Calculated properties

PtTi6As2 [#189]
functional: PBEsol+DMFT
calculated energy band gap: 0.00 eV

BaMg3Te4 [Pm-3m]
functional: CAM-B3LYP
calculated energy band gap: 2.82 eV

Ga2InP3 [#36], (100) in-plane biaxial strain of +2.4%
functional: DFT (LDA)
calculated energy band gap: 0.59 eV

Al2BPAs2 [P3m1], -0.5% biaxial strain in the (0001) plane
functional: HSE12s
calculated energy band gap: 1.13 eV

zinc-blende TiN
functional: hybrid DFT (HSE06)
calculated energy band gap: 0.00 eV
measured: TiN (phase not stated): band gap = 0 eV (metallic, no gap)

Rh3Ir [#65]
functional: hybrid DFT (HSE06)
calculated energy band gap: 0.00 eV

Ba5Ta4O15 [P-3m1], +0.8% uniaxial strain along [1-100]
functional: hybrid DFT (HSE06)
calculated energy band gap: 4.63 eV
measured: unstrained Ba5Ta4O15 (P-3m1): band gap = 3.98 eV (powder, UV-vis diffuse reflectance)

PtRh2Ru [#119]
functional: TM
calculated energy band gap: 0.00 eV

α-VBiPbO5
functional: TM
calculated energy band gap: 2.90 eV

Na2KPOS3 [#8], (001) in-plane biaxial strain of +4.5%
functional: hybrid DFT (HSE06)
calculated energy band gap: 4.32 eV

ZnS [#156]
functional: GW (G0W0@PBE)
calculated energy band gap: 3.36 eV
measured: ZnS (cubic, F-43m): band gap = 3.68 eV (298 K)

AlCaNO [#26]
functional: r2SCAN+D3(BJ)-ATM
calculated energy band gap: 2.33 eV

AlZnSm2 [#65]
functional: MS1
calculated energy band gap: 0.00 eV

Ge2Sn3 [R3m], +3% biaxial strain in the (0001) plane
functional: hybrid DFT (HSE06)
calculated energy band gap: 0.00 eV

rhombohedral Sb2Te3 [R-3m]
functional: HSEsol
calculated energy band gap: 0.38 eV
measured: band gap = 0.3 eV (300 K)

In4B2As3Sb3 [P3m1], on the lattice of Ga4B2As3Sb3
functional: DFT (PBEsol)
calculated energy band gap: 0.00 eV

Cs4SSe [R-3m]
functional: RS-DDH
calculated energy band gap: 3.59 eV

SnTaBa2O6 [#123], at 12 gigapascals
functional: hybrid DFT (HSE06)
calculated energy band gap: 0.00 eV

Fe2Pt3 [I4/mmm]
functional: PBEsol+SOC
calculated energy band gap: 0.00 eV

Lu3C [#71]
functional: rev-vdW-DF2
calculated energy band gap: 0.00 eV

ordered Mg0.5Cd0.25Zn0.25O [#115], ε_[001] = -0.5%, uniaxial
functional: hybrid DFT (HSE06)
calculated energy band gap: 2.93 eV

ordered Mg0.5Cd0.5Se0.25Te0.75 [#42]
functional: hybrid DFT (HSE06)
calculated energy band gap: 2.25 eV

Mn3MgSeTe3 [#5]
functional: LC-ωPBE
calculated energy band gap: 6.96 eV

ordered Mg0.75Cd0.25Se [#215]
functional: DFT (LDA)
calculated energy band gap: 1.92 eV

ZrAg2RbKTe4 [#3]
functional: DD-RSH-CAM
calculated energy band gap: 2.49 eV

Cu4PdLa [#65]
functional: DFT (r2SCAN)
calculated energy band gap: 0.00 eV

Cu2HgSiSSe3 [Cm]
functional: HSE03
calculated energy band gap: 0.95 eV

ordered Mg0.25Cd0.25Zn0.5Te0.25Se0.75 [#8], +1.5% shear, axes [010] and [001]
functional: DD-r2SCANH
calculated energy band gap: 2.62 eV

In2Al2PSbAs2 [Pm]
functional: hybrid DFT (HSE06)
calculated energy band gap: 1.29 eV

Al3Cu2NiZrY2 [#38]
functional: HSE12s
calculated energy band gap: 0.00 eV

Ba4AsSe2Cl [#10]
functional: DFT (PBEsol)
calculated energy band gap: 0.40 eV

ordered Cs0.25Rb0.25K0.5Cl [#10]
functional: hybrid DFT (HSE06)
calculated energy band gap: 6.18 eV